{"formula": "orthorhombic barium metaniobate", "sg": "Pbam", "xc": "r2SCANh", "calculated minimum direct band gap [eV]": 4.49, "calculated band gap including spin-orbit coupling [eV]": 3.94, "volumetric mass density [g/cm³]": 5.61, "formation energy with respect to competing phases [meV/atom]": -54, "observed": "BaNb2O6 (C2221): band gap 3.77 eV (powder, diffuse reflectance); BaNb2O6 (orthorhombic): density 5.44 g/cm³ (298 K)"}
{"formula": "orthorhombic V2AuS4", "sg": "Imm2", "xc": "r²SCAN", "calculated minimum direct band gap [eV]": 0.35}
{"formula": "K2NaAlAs2", "sg": "Ibam", "xc": "r²SCAN", "calculated minimum direct band gap [eV]": 1.90}
{"formula": "rhombohedral Bi2PbSe4", "sg": "R-3m", "xc": "HSE06+D3", "calculated minimum direct band gap [eV]": 0.70, "volumetric mass density [g/cm³]": 8.12, "formation energy with respect to competing phases [meV/atom]": 1, "observed": "band gap 0.32 eV"}
{"formula": "PrScS3", "sg": "Pnma", "xc": "HSE", "remark": "4f levels left out", "calculated minimum direct band gap [eV]": 2.85}
{"formula": "monoclinic In5Se5Cl", "sg": "P2_1/m", "xc": "HSE", "calculated minimum direct band gap [eV]": 1.47}
{"formula": "orthorhombic SnAsSe", "sg": "Pnna", "xc": "HSE06+D3", "calculated minimum direct band gap [eV]": 1.87, "volumetric mass density [g/cm³]": 5.57, "formation energy with respect to competing phases [meV/atom]": 122}
{"formula": "monoclinic Cu2SiTe3", "sg": "Cc", "xc": "HSE", "calculated minimum direct band gap [eV]": 1.00}